[PET-MAD-S 1.6+D3(BJ) (machine-learned potential)] monoclinic BaLuLiTe₃ [P2₁/m, monoclinic]: K0 = 36 GPa
[GGA-PBEsol] Mg3VIr4 [R-3m]: heat of formation = -0.38 eV per atom
[HSE06 hybrid DFT] Sc4SnPTe2 [P2/m]: volume per atom = 23.6 Å³/atom
[PET-OMat-S (machine-learned potential)] orthorhombic AgCu₄AuSn₂ [Pmm2, orthorhombic]: volume per atom = 16.2 Å³/atom
[r2SCANh] cubic NaAg₂AlBr₆ [Fm3̄m, cubic]: calculated lowest direct bandgap = 2.074 eV
[GGA-PBEsol] rhombohedral PbPtF₆ [R3̄m, rhombohedral]: calculated lowest direct bandgap = 2.028 eV
[r2SCAN-L] triclinic C₈H₆N₂O₂S₄ [P1̄, triclinic], at 0.5 GPa: electron effective mass = 1.08 m0
[r2SCAN meta-GGA] triclinic C₁₀H₈Br₂Cl₂As₂Pt [P1̄, triclinic] (remark: doubtful): hole effective mass (harmonic mean over directions) = 1.696 m0
[HSE06+D3(BJ)] monoclinic C₈H₁₀N₂ [P2₁/c, monoclinic], at 6 GPa: volume per atom = 6.9 Å³/atom; vs measured: C8H10N2 (P21/c) at ambient pressure: volume 9.35 Å³/atom (295 K, diffraction)
[PET-OMat-S (machine-learned potential)] Ti5Pt [C2/m], on the lattice of V5Pt: Voigt–Reuss–Hill shear modulus = 39.82 GPa, polycrystalline Young's modulus (Hill) = 113.5 GPa, Voigt-Reuss-Hill Poisson ratio ν_VRH = 0.425, polycrystalline P-wave velocity = 5.882 km s⁻¹, transverse wave speed cT in a polycrystalline solid = 2.128 km s⁻¹, Debye temperature (elastic) = 300.9 K
[MS0] monoclinic InGa₂NAsP [Pm, monoclinic] (remark: doubtful: it includes the strain energy of another functional's geometry): heat of formation = -0.20 eV per atom
[GGA-PBEsol] tetragonal CaScAl₆ [P4/mmm, tetragonal], -3% biaxial strain in the (001) plane: volume per atom = 17.2 Å³/atom
[HSE06 hybrid DFT] RbCrS2O8 [P-3], +1.2% shear strain between [0001] and [1-100] (remark: doubtful): hole effective mass (harmonic mean over directions) = 5.828 m0
[HSE06 hybrid DFT] cubic double perovskite Sr2WCdO6 [Fm-3m] (remark: doubtful): hole effective mass (harmonic mean over directions) = 0.610 m0
[r2SCAN+rVV10] hexagonal Ta₄AuC₂As [P6̄m2, hexagonal], +0.8% biaxial strain in the (0001) plane (remark: doubtful: the average over energy may be far from the value at the Fermi level itself, and can even change the other way): DOS within ~0.2 eV of EF = 0.300 states/eV per atom
[r2SCAN+D3(BJ)] orthorhombic Freon 12 [Fdd2, orthorhombic], at 1 GPa: volume per atom = 17.4 Å³/atom